## tetragonal BiMgK (space group P4/nmm)
PET-MAD-S 1.6 (machine-learned potential) results
lowest q = 0 optical phonon frequency ν_opt (minus sign if imaginary): 60.41 cm^-1
orientation-averaged phonon thermal conductivity at room temperature: 2.887 W/(m·K)
in-plane (⊥ c) lattice thermal conductivity at room temperature: 3.782 W/(m·K)
c-axis lattice thermal conductivity at room temperature: 1.098 W/(m·K)
mean κ_lat of the monoisotopic crystal at room temperature: 2.921 W/(m·K)
measured: thermal conductivity 3.4 W/(m K) (single crystal, in the basal plane, 300 K, steady-state heater and sink), thermal conductivity 0.929 W/(m K) (single crystal, along c, 300 K, steady-state heater and sink)

## cubic BiScBa2O6 (space group Fm-3m)
GGA-PBEsol results
theoretical VBM–CBM gap: 1.9 eV

## rhombohedral MnCaSiCO6 (space group R3)
r²SCAN+rVV10 results
magnetization M: 0.5 μB/atom

## Ga3AlPAs3 (space group R3m)
GGA-PBEsol results
remark: without LO-TO splitting
highest optical phonon frequency at Γ: 376 cm^-1

## In2B3N5 (space group I-4m2), at 2 GPa
r²SCAN results
remark: without LO-TO splitting
highest optical phonon frequency at Γ: 1050 cm^-1

## tetragonal Al3In2PAs4 (space group I-4m2), under +3.6% shear between [001] and [100]
r²SCAN+D3(BJ)-ATM results
theoretical direct band gap: 1.411 eV

## monoclinic RhBa4AsBr2 (space group P2/m)
PET-MAD-S 1.6 (machine-learned potential) results
bulk modulus B: 28 GPa

## rhombohedral BiZn2S (space group R-3m)
SevenNet-l3i5 (machine-learned potential) results
bulk modulus B: 54 GPa

## orthorhombic CoMn (space group Pmma), -0.5% biaxial strain parallel to (001)
r²SCAN results
average volume per atom: 10 Å3/atom

## orthorhombic SnCdCu2S2Te2 (space group Fmm2), at 0.5 GPa
r²SCAN results
length of lattice vector a: 8.330 Å
lattice parameter b: 8.353 Å
c: 11.61 Å
density: 5.570 g/cc
average nearest-neighbor distance ⟨dNN⟩: 2.443 Å
shortest Sn nearest-neighbour distance: 2.490 Å

## Ca2BrF3 (space group Pn-3m)
GGA-PBEsol results
remark: doubtful
direction-averaged hole mass mh (harmonic mean): 1.065 m_e

## hexagonal VNbN2 (space group P-6)
PET-MAD-S 1.6 (machine-learned potential) results
elastic stiffness c44: 201.5 GPa
νH: 0.181
longitudinal wave velocity of the polycrystalline aggregate: 8.842 km s⁻¹
transverse elastic wave velocity in the polycrystal: 5.520 km s⁻¹
elastic-constant Debye temperature TD: 847.0 K

## orthorhombic Mg4SeTe3 (space group Cmmm)
HSE results
theoretical direct band gap: 1.064 eV

## MgHg3S2Se2 (space group R3m)
HSEsol results
theoretical VBM–CBM gap: 0.0 eV

## tetragonal Y2La3Cd (space group P4/mmm)
r²SCAN results
average volume per atom: 34 Å3/atom

## monoclinic Al2In4NSbAs4 (space group Pm), +0.5% axial strain in the [100] direction
r²SCAN results
strain energy per atom: 0.161 meV/atom
uniaxial stress (tension positive): 0.434 GPa

## tetragonal Ni2PtMnN (space group P4/mmm)
MACE-MPA-0 (machine-learned potential) results
modulus of rigidity (Hill average): 85.50 GPa
Hill-averaged Young's modulus: 224.6 GPa
elastic stiffness c11: 324.3 GPa
elastic stiffness c12: 176.4 GPa
elastic stiffness c13: 127.4 GPa
elastic stiffness c33: 303.8 GPa

## ScYN2 (space group P4mm)
PET-OMat-S (machine-learned potential) results
remark: without LO-TO splitting
highest optical phonon frequency at Γ: 632 cm^-1

## ScInAlN3 (space group P3m1)
r²SCAN results
effective mass of electrons: 0.57 m_e

## CaHgSe2 (space group R-3m)
GGA-PBEsol results
remark: without LO-TO splitting
highest optical phonon frequency at Γ: 180 cm^-1

## InZr2N MAX phase, -1% biaxial strain parallel to (11-20)
PET-OMAD-S (machine-learned potential) results
remark: without LO-TO splitting
highest optical phonon frequency at Γ: 537 cm^-1

## Cs2CaZnAs2 (space group P-4m2)
HSE results
average volume per atom: 33 Å3/atom

## rhombohedral Zn2RbBO3Br2 (space group R32)
SevenNet-l3i5 (machine-learned potential) results
lowest q = 0 optical phonon frequency ν_opt (minus sign if imaginary): 31.71 cm^-1

## cubic magnesium hexafluorogermanate (space group Fm-3m)
GW (G0W0@r²SCAN) results
theoretical VBM–CBM gap: 11.2 eV